First-principles data

SnCdPb2Se4 (space group R-3m) / BEEF-vdW / volume 28.6 Å^3/atom
ordered Hg0.5Zn0.5O (space group R3m) / MACE-MPA-0 (machine-learned potential) / volume 15.1 Å^3/atom
LaTaN2Se (space group P4mm) / vdW-DF-cx / volume 18.6 Å^3/atom
GaTi2 (space group P63/mmc) / rMS-RPBEl / volume 16.2 Å^3/atom; vs observed: volume 16.15 Å³/atom (diffraction)
PdY (space group Cmcm) / r2SCAN+SOC / volume 22.3 Å^3/atom
HfAgPtPd (space group Pmmm) / DFT-PBEsol / volume 16.4 Å^3/atom
Sn3SiGe3C3 (space group Cm) / DFT-r2SCAN / volume 17.6 Å^3/atom
ordered AlP0.25As0.5Sb0.25 (space group P-4m2) / DFT (LDA) / volume 23.1 Å^3/atom
AlGaScN3 (space group I4mm), at 5 GPa / DFT (LDA) / volume 9.3 Å^3/atom
AlNi2 (space group Cmc21), at 5 GPa / EAM (force field) / volume 11.3 Å^3/atom
InRbO2 (space group R-3m), [0001] axis strained uniaxially by +1.5% / DFT (LDA) / volume 15.0 Å^3/atom
YLu5Ru4In2 (space group I4/mmm) / DFT-r2SCAN / volume 20.7 Å^3/atom
beryllium telluride (space group F-43m), under biaxial strain of -1.2% in the (110) plane / GFN1-xTB (tight binding) / volume 21.0 Å^3/atom
ordered Mg0.2Cd0.8Se0.4Te0.6 (space group R3m), at 2 GPa / PET-OMat-S (machine-learned potential) / volume 31.8 Å^3/atom
Pb2PtRhTi2 (space group P-6m2) / DFT-PBEsol / volume 17.7 Å^3/atom
Pt9NiMn2 (space group P-3m1) / DFT-r2SCAN / volume 14.8 Å^3/atom